Pt4Tl2Bi3I3 (Cm), sheet, 1 layer by PBE+D3(BJ) (remark: doubtful) -> ionization potential 4.84 eV
Mg₃ZnO₄ (C2/m, monoclinic), (010)-oriented surface, 6.0 Å thin film by DFT-PBEsol -> electron affinity 3.31 eV
Sn₂SiGe (Imm2, orthorhombic), (110)-oriented surface, d_slab = 8.3 Å, hydrogen termination by DFT-PBE -> electron affinity 3.81 eV
LiCl (P63mc), (11-20) surface, 11.8 Å film by HSE06+D3(BJ) -> theoretical smallest direct gap 7.166 eV [lab value: bulk LiCl (Fm-3m): band gap 9.4 eV]